* moncheite (platinum ditelluride): r²SCAN+rVV10 electronic density of states near the Fermi level (within about 0.2 eV) 0.383 states/eV per atom, average Fermi velocity 5.443 10⁵ m/s
* Ni4LaGd2P4 (Immm, orthorhombic): PBE+U cell volume per atom 16 A^3/atom
* NbWMo2S8 (P3m1), +1.5% uniaxial strain along [1-100], other dimensions held: PBE+D3(BJ) average distance from each atom to its closest neighbor 2.419 Å, minimum first-shell coordination distance d_min of Nb 2.444 Å, longest Nb bond length in the first coordination shell 2.452 Å
* Mg3S2Te (P3m1): PET-OMAD-S (machine-learned potential) (remark: without LO-TO splitting) highest optical phonon frequency at Γ 366 1/cm
* AlGaNP (Pmm2, orthorhombic): PW91 (remark: doubtful) electronic density of states near the Fermi level (within about 0.2 eV) 0.034 states/eV per atom
* Sn2ZnCdO6 (R3, rhombohedral), -1.5% biaxial strain in the (10-10) plane: SevenNet-l3i5 (machine-learned potential) elastic strain energy 3.433 meV atom⁻¹, ⟨σ_∥⟩ (tension positive) -2.923 GPa
* ordered Ga0.5Al0.5Bi (P3m1, trigonal), -0.8% uniaxial strain along [0001]: PBEsol calculated energy band gap 0.0 eV
* RuTiBa2O6 (P4/mmm, tetragonal), at 4 GPa: PBE (remark: doubtful) net magnetization 0.1 μB/atom
* rock-salt TiC (Fm-3m): GFN1-xTB (tight binding) cell volume per atom 10 A^3/atom [expt.: volume = 10.13 Å³/atom (diffraction)]
* Sn2ZrS6, 2D sheet: vdW-DF-cx hole eff. mass (directional harmonic avg.) 0.329 m_0
* cesium silver bismuth bromide double perovskite: PBEsol hole eff. mass (directional harmonic avg.) 0.347 m_0, G_VRH 9.59 GPa, Young's modulus E in the Hill approximation 25.72 GPa, elastic modulus C11 46.04 GPa, elastic modulus C12 17.28 GPa [expt.: Young's modulus = 22.6 GPa, C11 = 40.2 GPa (single crystal, 293 K, Brillouin light scattering), C12 = 19.4 GPa (single crystal, 293 K, Brillouin light scattering)]
* HfTiGe2O8 (Immm): PET-OMAD-S (machine-learned potential) minimum optical phonon frequency ω_min at the Γ point (imaginary modes negative) 74.03 1/cm
* Si2GeO6 (C222), at 20 GPa: PBE cell volume per atom 10 A^3/atom
* ordered GaP0.75As0.25 (Amm2, orthorhombic), at 6 GPa: r2SCAN (remark: without LO-TO splitting) highest optical phonon frequency at Γ 393 1/cm
* ReMoW2S8 (P-6m2, hexagonal): rev-vdW-DF2 cell length a 3.171 Å, cell parameter along the c axis 24.65 Å, crystallographic density D_x 7.010 g cm⁻³, average distance from each atom to its closest neighbor 2.412 Å
* Zn3BeO4 (Cm, monoclinic): PBE cell volume per atom 11 A^3/atom
* Ge3C (P3m1, trigonal): r²SCAN+rVV10 electronic density of states near the Fermi level (within about 0.2 eV) 0.137 states/eV per atom
* Ba2TiTaO6 (P4/mmm): PBE cell volume per atom 14 A^3/atom
* WMo (Cmme): PBE cell length a 3.169 Å, b-axis lattice constant 4.489 Å, cell parameter along the c axis 8.980 Å, crystallographic density D_x 14.55 g cm⁻³, average distance from each atom to its closest neighbor 2.743 Å, minimum first-shell coordination distance d_min of Mo 2.738 Å
* Ge (germanium): PBEsol cell length a 5.687 Å, crystallographic density D_x 5.247 g cm⁻³, average distance from each atom to its closest neighbor 2.462 Å [expt.: a = 5.658 Å (diamond, 298 K), density = 5.36 g/cm³ (diamond cubic)]
* AlW3C2 (P63/mmc, hexagonal), -1.6% uniaxial strain along [0001]: PET-OMAD-S (machine-learned potential) cell volume per atom 12 A^3/atom
* HgSbSe2 (R-3m, rhombohedral): rVV10 (remark: doubtful: it includes the strain energy of another functional's geometry) ΔE_f -0.1 eV atom⁻¹
* gamma-gallium selenide (R3m, rhombohedral), +1% biaxial strain in the (0001) plane: PET-MAD-S 1.6+D3(BJ) (machine-learned potential) (remark: without LO-TO splitting) highest optical phonon frequency at Γ 301 1/cm [expt.: unstrained GaSe (γ, R3m): highest zone-centre phonon = 307.4 cm⁻¹ (single crystal, 298 K, A1 mode, Raman scattering)]
* YGaN2 (P4/mmm): PBEsol (remark: without LO-TO splitting) highest optical phonon frequency at Γ 554 1/cm